Simulation summary

CaCO3 (space group #198)
functional: GGA-PBE
calculated least direct gap: 4.87 eV

β-CrO(OH) (space group #31)
functional: HSE
calculated least direct gap: 4.58 eV

Sm3AuO6 (space group P-1)
functional: r²SCAN
volume: 14.5 Å³/atom
experiment: volume 14.46 Å³/atom (diffraction)

Pb2MnF6 (space group #12)
functional: r²SCAN
density: 7.24 g/cm³
energy above competing phases: 32 meV/atom
cohesive energy: 4.21 eV/atom
experiment: Pb2MnF6 (tetragonal, P42/nbc): density 7.19 g/cm³ (powder, X-ray density)